Calculated properties

Q: What does DFT (PBE) give for CdSe2Te5Zn6 (R3m)?
A: The volume per atom is 29 A^3/atom.

Q: What does HSE06@PBE give for Zr3GeO8 (I-42m) (+0.8% biaxial strain in the (001) plane)?
A: The calculated minimum direct band gap is 6.052 eV.

Q: What does DFT-LDA give for Cd4Se3Te (P3m1)?
A: The formation energy from the elements is -0.5 eV per atom.

Q: What does rev-vdW-DF2 give for BaMg2Sb2 (P-3m1)?
A: The arithmetic mean of the Voigt and Reuss shear moduli is 24.03 GPa, the Young's modulus E in the Hill approximation is 59.09 GPa, the stiffness matrix element C11 is 68.71 GPa, the stiffness matrix element C12 is 22.39 GPa and the stiffness matrix element C13 is 19.75 GPa.

Task: estimate the LAK result for CTa (F-43m).
Answer: volume per atom 14 A^3/atom
When CTa (Fm-3m) is measured, the volume is 11.04 Å³/atom (diffraction).

Task: estimate the DFT (PBEsol) result for GaN3ScY (P3m1).
Answer: conduction-band effective mass 0.35 m_e

Task: estimate the DFT (PBE) result for wurtzite GaN (P63mc) (+4.5% biaxial strain in the (0001) plane, other dimensions held) (remark: doubtful).
Answer: mean high-frequency relative permittivity 6.891 and static refractive index n(0) averaged over directions 2.625
Experiment gives unstrained GaN (P63mc) an electronic permittivity of 5.35. Experiment gives unstrained GaN (hexagonal, P63mc) a refractive index of 2.4.

Q: What does CHGNet 0.3.0 (machine-learned potential) give for Hf3WO8 (Pmmm) (+2% biaxial strain in the (001) plane)?
A: The strain energy Es is 7.556 meV per atom and the average in-plane stress (tensile positive) is 5.487 GPa.

Task: estimate the DFT (r2SCAN) result for Ge2MoNbSi2 (F222).
Answer: formation energy from the elements -0.3 eV per atom

Task: estimate the DFT (r2SCAN) result for InTe (P63/mmc).
Answer: formation energy from the elements -0.4 eV per atom
Experimentally, InTe (I4/mcm) has a formation enthalpy of -71.2 kJ/mol (298.15 K, direct synthesis in a calorimetric bomb).

Q: What does DFT (PBEsol) give for HfO6SnSrTi (F-43m)?
A: The lattice parameter a is 7.989 angstrom, the crystal density is 6.887 g/cm³ and the mean distance to the closest neighbouring atom is 2.132 angstrom.

Q: What does GLLB-SC give for Li5O5Sb (C2/m) (-3% uniaxial strain along [001])?
A: The conduction-band effective mass is 0.63 m_e.